Computed values

formula, space group, method, remark, result, expt.
Sr₂Cu₂ZrSe₅, C2/m, DFT-HSE06, -, computed Eg (direct) 0.98 eV; bandgap calculated with spin–orbit coupling (SOC) 0.66 eV; ρ 5.53 g cm⁻³; energy relative to the most stable decomposition products 10 meV/atom, -
BaCu₂O₄, P4/mnc, DFT-HSE06, -, computed Eg (direct) 3.32 eV, -
NiSnO₃ (nickel stannate), R-3, DFT-HSE06, -, computed Eg (direct) 3.53 eV; ρ 6.74 g cm⁻³; energy relative to the most stable decomposition products 48 meV/atom, -
Sr2Ca2Be3(SO4)F12, P-4m2, DFT-HSE06, -, computed Eg (direct) 8.46 eV, -
KNbN2, Pna21, DFT-HSE06, -, computed Eg (direct) 3.04 eV, -
NiPdF₈, C2, DFT-HSE06, -, computed Eg (direct) 2.67 eV, -
PbCdBr₄, P2/c, DFT-HSE06, -, computed Eg (direct) 3.69 eV, -
orthorhombic NdCoO3, Pnma, DFT-HSE06, 4f levels left out, computed Eg (direct) 2.91 eV, -
SnTe (tin telluride), P6₃mc, r²SCAN+rVV10, -, computed Eg (direct) 0.69 eV, SnTe (Fm-3m): band gap = 0.2 eV
Ce₃Pd₂O₈, I4/mmm, DFT-HSE06, -, computed Eg (direct) 2.00 eV, -
Al2Si9C9O4, P3m1, DFT-HSE06, -, computed Eg (direct) 3.07 eV, -
TlFe(BO₃)₂, R-3, DFT-HSE06, -, computed Eg (direct) 3.49 eV; ρ 6.19 g cm⁻³; energy relative to the most stable decomposition products 6 meV/atom, -
NdScO₃ (neodymium scandate), Pnma, DFT-HSE06, 4f levels left out, computed Eg (direct) 6.15 eV, "NdScO3 (Pnma): band gap = 5.52 eV (film, ellipsometry)"
Na3GeTeSe2, P21/c, DFT-HSE06, -, computed Eg (direct) 2.65 eV; bandgap calculated with spin–orbit coupling (SOC) 2.48 eV, -
HfGeSe₃, R-3, r²SCAN+D4, -, computed Eg (direct) 1.08 eV, -
Bi₂S₃ (bismuth sulfide), R-3m, r²SCANh, -, computed Eg (direct) 1.69 eV; ρ 6.25 g cm⁻³; energy relative to the most stable decomposition products 33 meV/atom, "Bi2S3 (Pnma): smallest direct gap = 1.7 eV (electrodeposited film); Bi2S3 (bismuthinite, Pnma): density = 6.78 g/cm³"